Simulation summary

Within PET-OMAD-S (machine-learned potential), In3Al5N7P (#156) is found to have a mean atomic volume of 13.1 Å3/atom. Sr2CaLaNi8 (R3m) (at 4 GPa) was studied in r2SCAN meta-GGA, where its mean atomic volume equals 15.5 Å3/atom. BeSe2 (#12) (at 2 GPa) was studied in PET-MAD-S 1.6 (machine-learned potential) (remark: doubtful), where its mean atomic volume equals 18.5 Å3/atom. Within DFT (PBEsol), LaGaN2 (#152) (-2.4% uniaxial strain along [0001]) is found to have a mean atomic volume of 14.8 Å3/atom. Li2Sn2Se3 (#12) was studied in DFT (PBEsol), where its mean atomic volume equals 23.4 Å3/atom. Within HSE06 hybrid DFT, NbW7 (#123) (at 12 GPa) is found to have a mean atomic volume of 15.5 Å3/atom. Within DFT-LDA, Mg2Cu (#164) is found to have a mean atomic volume of 17.3 Å3/atom. Experiment gives Mg2Cu (Fddd) a volume of 18.22 Å³/atom (diffraction). Within rev-vdW-DF2, ordered InI0.5Br0.5 (#12) is found to have a mean atomic volume of 39.7 Å3/atom. V2CrMo (#123) was studied in MS-B86bl, where its mean atomic volume equals 13.3 Å3/atom. TiWS3Se (#160) was studied in r2SCAN+D3(BJ), where its mean atomic volume equals 19.0 Å3/atom. Within MACE-MPA-0 (machine-learned potential), CdSnBi2 (Fm-3m) is found to have a mean atomic volume of 28.7 Å3/atom. Within DFT (PBEsol), La2AlSi (Amm2) (-3% biaxial strain in the (010) plane) is found to have a mean atomic volume of 25.3 Å3/atom.